Simulation summary

Within SevenNet-0 (machine-learned potential), thorium palladium germanide (ThPd₂Ge₂) in I4/mmm, tetragonal is found to have a bulk modulus B_0 of 124 GPa.
Within LDA, barium strontium lead oxide (BaSrPb₂O₆) in P4/mmm, tetragonal is found to have a V/N of 14.8 Å³/atom.
Within PET-OMAD-S (machine-learned potential), Pb3C2Ge in I-4m2 is found to have a bulk modulus B_0 of 64 GPa.
Within revPBE, silver manganese tin sulfide (Ag₂MnSnS₄) in I-42m, tetragonal is found to have a magnetic moment of 0.62 Bohr magnetons per atom.
Within GGA-PBE, strontium ruthenium tin oxide (Sr₂RuSnO₆) in P4/mmm, tetragonal (at 8 GPa) (remark: not the ground state) is found to have a mean density of states in a window of roughly ±0.2 eV centred on E_F of 0.316 states/eV per atom.
RbMgF3 in Pm-3m was studied in GGA-PBE (remark: doubtful: it includes the strain energy of another functional's geometry), where its formation energy per atom equals -3.22 eV atom⁻¹.
AuAgK₄SbAs in Cm, monoclinic (biaxially strained by +1.5% in the (001) plane) was studied in GGA-PBEsol, where its direction-averaged hole mass m_h (harmonic mean) equals 1.382 mₑ, its ΔE vs. the undeformed cell equals 1.652 meV/atom and its mean in-plane stress σ_∥ (positive = tensile) equals 0.569 GPa.
Pb7GeO8 in Cm (-2% biaxial strain in the (001) plane) was studied in rev-vdW-DF2, where its lattice parameter a equals 4.994 Å, its b equals 4.833 Å, its cell parameter along the c axis equals 24.09 Å, its density ρ equals 9.431 g cm⁻³, its mean NN distance equals 2.195 Å and its smallest first-neighbour distance of germanium equals 1.902 Å.
Within GGA-PBEsol, SnGe₃Si₁₂ in Cm, monoclinic (biaxially strained by +1.6% in the (100) plane) is found to have a lattice parameter a of 17.01 Å, a b of 3.983 Å, a cell parameter along the c axis of 13.20 Å, a density ρ of 3.218 g cm⁻³, a mean NN distance of 2.386 Å and a smallest first-neighbour distance of germanium of 2.389 Å.
Within rev-vdW-DF2, Pb₂SSe in P4/nmm, tetragonal is found to have a V/N of 27.9 Å³/atom.
Within GGA-PBE, WHfCN in P4/mmm, tetragonal (at the lattice parameters of HfNbCN) is found to have a mean density of states in a window of roughly ±0.2 eV centred on E_F of 0.444 states/eV per atom and a mean Fermi velocity ⟨v_F⟩ of 6.816 10⁵ m/s.
tin zirconium oxide (SnZrO₃) in Pm-3m, cubic (at the lattice parameters of PbZrO₃) was studied in GGA-PBE, where its direction-averaged hole mass m_h (harmonic mean) equals 0.408 mₑ, its G_VRH equals 73.16 GPa, its Hill-averaged Young's modulus equals 188.7 GPa, its c11 equals 281.1 GPa and its c12 equals 83.53 GPa.
Na4PtPdF12 in R-3m was studied in GGA-PBEsol, where its theoretical smallest direct gap equals 1.534 eV.
Within HSE06@PBE, a sheet of Ga₂TeSe is found to have a theoretical band gap of 1.97 eV.
A sheet of MoSeTe (under an in-plane biaxial strain of -1.5%) was studied in rSCAN (remark: doubtful), where its VBM depth below vacuum equals 4.94 eV.
Within GFN1-xTB (tight binding), β-titanium is found to have a V/N of 17.7 Å³/atom. In experiments on it, the volume is 17.68 Å³/atom (298 K, diffraction).
Within SevenNet-l3i5 (machine-learned potential), perovskite MgGeO3 in Pnma is found to have a bulk modulus B_0 of 186 GPa. Experiment gives it a bulk modulus of 229 GPa (perovskite).
Within optB88-vdW, AgCu₂In intermetallic in F-43m, cubic is found to have a mean density of states in a window of roughly ±0.2 eV centred on E_F of 0.271 states/eV per atom and a mean Fermi velocity ⟨v_F⟩ of 12.80 10⁵ m/s.
Within GGA-PBEsol, Ge₇Si₅ in Cm, monoclinic is found to have a lattice parameter a of 13.08 Å, a b of 3.950 Å, a cell parameter along the c axis of 11.14 Å, a density ρ of 4.141 g cm⁻³, a mean NN distance of 2.386 Å and a β (conventional cell) of 115.3 degrees.
Within PET-MAD-S 1.6 (machine-learned potential), Al₂AsSb in R3m, rhombohedral is found to have a V/N of 26.2 Å³/atom.
GaAlYLaO₆ in R3, rhombohedral (biaxially strained by +3% in the (0001) plane) was studied in GW (G0W0@PBE), where its theoretical smallest direct gap equals 5.472 eV.
Within GGA-PBE, Ba2SrTi3O9 in Cmmm (+1.2% uniaxial strain along [100]) is found to have a ΔE vs. the undeformed cell of 1.454 meV/atom and a longitudinal stress in uniaxial tension (+) or compression (−) of 3.179 GPa.
Al₄GeSiS₁₀ in Pmn2₁, orthorhombic (biaxially strained by -0.8% in the (001) plane) was studied in GGA-PBE, where its conduction-band effective mass equals 0.46 mₑ.
GeSb2Se4 in R-3m was studied in LDA, where its V/N equals 23.2 Å³/atom.